Computed values

## AgAlS$_2$ in No. 38, with the lattice vectors of AgAlSe$_2$
PBEsol results
remark: doubtful: a control may not isolate what it is meant to, or may not be quite as described
median of the optical transition energies: 4.915 eV

## C$_{18}$H$_{12}$N$_2$Se$_2$ in No. 5
HSE06+D3(BJ) results
remark: doubtful
m$_e$*: 3.33 m_0

## Ag$_2$S$_2$TeTi in No. 36
TPSSh results
calculated minimum direct band gap: 1.567 eV

## Co$_2$CrMnZr$_2$ in No. 63, biaxially strained by +3% in the (100) plane, cell otherwise fixed
PBEsol+DMFT results
calculated energy gap: 0.0 eV

## CoH$_6$RbZn in No. 149
HSEsol results
m$_e$*: 1.90 m_0

## HfN$_3$TaW in No. 156
WC results
V/N: 11 Å^3/atom

## C$_2$H$_3$N in No. 36, under 3 GPa pressure
LDA results
m$_e$*: 1.03 m_0

## body-centered cubic Ag$_3$O$_4$P, [001] axis strained by +1.6%, remaining dimensions unchanged
r2SCAN results
absorption edge at α = 10 μm⁻¹: 4.095 eV
optical reflectivity at a wavelength of 589 nm: 12.57 %
n(589 nm): 2.096
Im(ñ) at 589 nm: 0.059
n(193 nm): 2.019
Im(ñ) at 193 nm: 0.984
experiment: unstrained Ag3O4P (P-43n): refractive index = 1.975 (powder, at 589 nm, grain immersion in index oils)

## AsIn$_3$Te$_4$Zn in No. 1, ordered P1 structure with 44% unlike-atom pairs
PET-OMat-S (machine-learned potential) results
polycrystalline shear wave velocity: 1.700 km/s
Θ$_D$ (elastic): 173.3 K

## Sr4Zr3O10 in I4/mmm
r2SCAN results
median of the optical transition energies: 8.914 eV

## BiInOS2 in P4/nmm
LDA results
calculated minimum direct band gap: 1.172 eV

## Na2CoSe2 in Ibam, spins up-up-down
LDA results
calculated energy gap: 0.0 eV